Calculations on GaP with r²SCAN yield a volume of 20.2 Å³ per atom. As measured, it has a volume of 20.24 Å³/atom (diffraction). With r²SCAN, we obtain for the (111) surface of Sc2Rh6B in Fm-3m a surface energy of 2.25 J/m².